In3AsSb2 [I4/mmm], -4.5% (001) biaxial strain by DFT (PBEsol) (remark: doubtful: the k-mesh, or the interpolation on it, may be too coarse) → DOS within ~0.2 eV of EF 0.562 states/eV per atom
Y2Sc2InN5 [R3m], -4.5% biaxial strain in the (11-20) plane by DFT (PBE) (remark: doubtful) → conduction-band effective mass 0.33 m_e
BaAgAs [P63/mmc], +1.5% (10-10) biaxial strain by DFT (PBEsol) → strain-induced change in total energy 3.640 meV atom⁻¹, mean in-plane normal stress in the tension-positive convention 1.430 GPa
Li2CrF6 [P42/mnm] by DFT (PBEsol) → cell parameter a 4.572 angstrom, lattice parameter c 8.830 angstrom, density 3.236 g/cm³, average nearest-neighbour interatomic distance 1.864 angstrom
Ta2VN3 [P-6] by r2SCAN+rVV10 (remark: doubtful) → DOS within ~0.2 eV of EF 0.168 states/eV per atom
K2PbClF6 [Fm-3m] by DFT (PBEsol) → formation energy from the elements -1.91 eV/atom
Hf3CrC2N2 [P4mm], -0.5% (001) biaxial strain by DFT (PBE) → cell parameter a 3.202 angstrom, lattice parameter c 8.992 angstrom, density 11.52 g/cm³, average nearest-neighbour interatomic distance 2.168 angstrom, minimum first-shell coordination distance d_min of C 2.097 angstrom, longest C–neighbour distance in the first coordination sphere 2.416 angstrom
face-centered cubic Au, +4.5% (001) biaxial strain by EAM (force field) → volume 16.8 Å³ per atom [experiment: unstrained Au (Fm-3m): volume = 16.88 Å³/atom (293 K, diffraction)]
rock-salt SnAs by DFT-LDA → DOS within ~0.2 eV of EF 0.312 states/eV per atom, average Fermi velocity 15.05 10⁵ m/s
MoIrCoNi [Pmmm] by r2SCAN+rVV10 → DOS within ~0.2 eV of EF 0.984 states/eV per atom, average Fermi velocity 2.587 10⁵ m/s
ordered Ga0.4Al0.6As [I-4m2], -1.6% (001) biaxial strain by DFT (PBE) → mh* (harmonic average over directions) 0.165 m_e, strain-induced change in total energy 4.299 meV atom⁻¹, mean in-plane normal stress in the tension-positive convention -1.806 GPa
AuSn2 [I4/mmm] by PET-MAD-S 1.6 (machine-learned potential) → volume 23.5 Å³ per atom [experiment: AuSn2 (Pbca): volume = 23.88 Å³/atom (diffraction)]
CsAu3Se2 [P-3m1], keeping the CsAu3S2 lattice by DFT (PBEsol) → mh* (harmonic average over directions) 0.370 m_e, arithmetic mean of the Voigt and Reuss shear moduli 7.86 GPa, VRH Young's modulus 20.49 GPa, stiffness matrix element C11 35.04 GPa, stiffness matrix element C12 14.51 GPa
BaFe2HfO6 [R32] by WC (remark: not the ground state) → magnetic moment 0.77 μB/atom
Y2AgGa [P4/mmm] by LAK → DOS within ~0.2 eV of EF 0.590 states/eV per atom, average Fermi velocity 4.093 10⁵ m/s
HfSi3C2Ge2 [P3m1] by rev-vdW-DF2 → volume 15.1 Å³ per atom
InAu3 [Fm-3m] by DFT-LDA (remark: doubtful: it includes the strain energy of another functional's geometry) → formation energy from the elements -0.09 eV/atom
Hf3TiS3Se5 [P3m1], keeping the Hf3ZrS3Se5 lattice by HSE03 → calculated energy gap 0.46 eV
Sr2Fe7F18 [P-1] by PBE+U → largest atomic spin magnetic moment 3.780 Bohr magnetons
Na2NiCl4 [I41/amd], +4.5% (001) biaxial strain by DFT (PBEsol) (remark: doubtful: the average over energy may be far from the value at the Fermi level itself, and can even change the other way) → DOS within ~0.4 eV of EF 0.482 states/eV per atom
Cd6ZnS7 [Cm] by DFT (PBEsol) → minimum first-shell coordination distance d_min of Cd 2.514 angstrom, longest Cd–neighbour distance in the first coordination sphere 2.533 angstrom
InScZnO4 [R3m], under uniaxial strain of -2% in the [11-20] direction by SevenNet-l3i5 (machine-learned potential) → volume 13.0 Å³ per atom
K2NaCl3 [P-3m1], -1.2% (0001) biaxial strain by DFT (PBE) → perpendicular strain ε⊥ along the (0001) normal 1.032 %
TiSSe, freestanding sheet, +3% in-plane uniaxial strain perpendicular to the shortest lattice vector by r2SCAN meta-GGA → vacuum work function 5.52 eV
ordered Ba0.75Sr0.25O [Pm-3m] by PBE0@PBE → calculated direct band gap 4.410 eV
HfZr2TiO8 [P-4m2] by SevenNet-0 (machine-learned potential) → volume 11.2 Å³ per atom
CdZnSSe [P3m1], -1% (0001) biaxial strain by DFT (PBEsol) → volume 23.2 Å³ per atom
YAl2Si2 [P-3m1], at 6 GPa by SevenNet-0 (machine-learned potential) → frequency of the lowest Γ-point optical mode (negative values denote imaginary frequencies) 133.2 cm-1
PtRuNi2Si4 [Pm] by r2SCAN meta-GGA (remark: doubtful: it includes the strain energy of another functional's geometry) → formation energy from the elements -0.57 eV/atom
γ-Ni, alternating spin-up and spin-down (111) planes by DFT (PBEsol) → volume 10.3 Å³ per atom [experiment: Ni (Fm-3m): volume = 10.94 Å³/atom (293 K, diffraction)]
ordered W0.5Mo0.5N [P-6m2], +2.4% (0001) biaxial strain by vdW-DF-C09 → DOS within ~0.4 eV of EF 0.456 states/eV per atom
MgSnO2 [P4mm], pressure: 4 GPa by HSE06+D3(BJ) → calculated energy gap 1.61 eV